crystal & space group & method & remark & ratio of bulk to shear moduli (K/G) & longitudinal speed of sound [km/s] & transverse sound velocity [km/s] & Debye sound velocity vD [km/s] & Debye temperature θD [K] & minimum lattice contribution to the thermal conductivity [W/m-K] & experimental value \\
\hline
B2 OSr & - & DFT (r2SCAN) & - & 2.97 & 5.06 & 2.44 & 2.74 & 331 & 0.91 & OSr (phase not stated): transverse speed of sound = 3.584 km/s (80 K, Hill average of single-crystal elastic constants); OSr (rock salt, Fm-3m): longitudinal speed of sound = 5.674 km/s (single crystal, 300 K, Hill average from single-crystal constants, ultrasonic pulse), Debye temperature = 446 K (calorimetric, from very high temperature heat capacity) \\
calcium manganese vanadium oxide (Ca2MnVO7) & Cm, #8 & r2SCAN+U & - & 2.59 & 6.23 & 3.14 & 3.52 & 430 & 1.2 & - \\
intermetallic Zn2Ga4Al5 & P-1, #2 & DFT (r2SCAN) & metallic, and in good metals electrons carry most of the heat & 3.95 & 4.38 & 1.90 & 2.15 & 250 & 0.70 & - \\
cadmium zinc selenide (CdZn2Se3) & Cc, #9 & r2SCAN+rVV10 & - & 2.68 & 4.14 & 2.07 & 2.32 & 238 & 0.55 & - \\
strontium magnesium bismuth antimonide (Sr2MgBiSb) & Cmc2_1, #36 & r2SCAN+rVV10 & - & 1.64 & 3.45 & 2.00 & 2.22 & 203 & 0.39 & - \\
BaMnB2O5 & P21/c & r2SCAN+U & - & 2.24 & 5.42 & 2.86 & 3.20 & 405 & 1.1 & - \\
iridium sulfide (IrS4) & P2_1/c, #14 & r2SCAN+rVV10 & metallic, and in good metals electrons carry most of the heat & 2.08 & 3.76 & 2.04 & 2.27 & 255 & 0.62 & - \\
Bi2HoIO4 & P4/mmm, #123 & DFT (r2SCAN) & - & 1.75 & 3.87 & 2.20 & 2.45 & 276 & 0.66 & - \\
C12H10MnN2O6 & C2/c, #15 & r2SCAN+rVV10 & - & 1.93 & 4.58 & 2.54 & 2.83 & 403 & 1.2 & - \\
thallium fluoride (TlF) & P4/nmm, #129 & r2SCAN+rVV10 & - & 2.02 & 2.12 & 1.16 & 1.29 & 141 & 0.33 & - \\
LiClO4·3H2O & P63mc & r2SCAN+rVV10 & - & 1.82 & 4.77 & 2.69 & 2.99 & 433 & 1.3 & - \\
tetragonal AsFeLaO & - & DFT (r2SCAN) & - & 1.79 & 4.71 & 2.67 & 2.96 & 335 & 0.80 & Debye temperature = 320 K (in the orthorhombic, antiferromagnetic phase, from the low-temperature heat capacity, on single crystals) \\
GeNSc3 & Pm-3m, #221 & DFT (r2SCAN) & metallic, and in good metals electrons carry most of the heat & 1.40 & 7.31 & 4.42 & 4.88 & 572 & 1.4 & - \\
intermetallic NbV4Ir5 & P4/mmm, #123 & DFT (r2SCAN) & metallic, and in good metals electrons carry most of the heat & 2.08 & 5.53 & 2.99 & 3.34 & 411 & 1.1 & - \\
Ge4MgO12V2 & P1, #1 & r2SCAN+U & - & 2.40 & 6.20 & 3.21 & 3.59 & 467 & 1.3 & - \\
Y2RhGe2 & C2/m & DFT (r2SCAN) & metallic, and in good metals electrons carry most of the heat & 1.80 & 5.08 & 2.87 & 3.19 & 347 & 0.80 & - \\
barium manganese scandium oxide (Ba4Mn3ScO12) & R-3m, #166 & r2SCAN+U & - & 2.00 & 5.93 & 3.24 & 3.62 & 455 & 1.2 & - \\
aluminum niobium telluride (AlNb4Te8) & R3m, #160 & r2SCAN+rVV10 & - & 2.18 & 3.85 & 2.06 & 2.30 & 228 & 0.49 & - \\
Fe2Mn3O24P6W & P1, #1 & r2SCAN+U & - & 2.81 & 6.16 & 3.03 & 3.40 & 436 & 1.3 & - \\
intermetallic BaZnIn & P6_3/mmc, #194 & DFT (r2SCAN) & metallic, and in good metals electrons carry most of the heat & 1.64 & 3.19 & 1.85 & 2.05 & 195 & 0.39 & - \\
intermetallic CaYIr2Al & Imm2, #44 & DFT (r2SCAN) & metallic, and in good metals electrons carry most of the heat & 2.49 & 4.46 & 2.28 & 2.55 & 279 & 0.68 & - \\
Ca2YTaN4 & P2/m & DFT (r2SCAN) & - & 1.34 & 7.30 & 4.46 & 4.93 & 618 & 1.6 & - \\
iron vanadium oxide (Fe2V2O7) & C2/m, #12 & r2SCAN+U & - & 3.47 & 6.38 & 2.91 & 3.28 & 423 & 1.3 & - \\
Ge2Sn3Te6 & R-3m, #166 & r2SCAN+rVV10 & metallic, and in good metals electrons carry most of the heat & 2.84 & 2.94 & 1.44 & 1.61 & 155 & 0.34 & - \\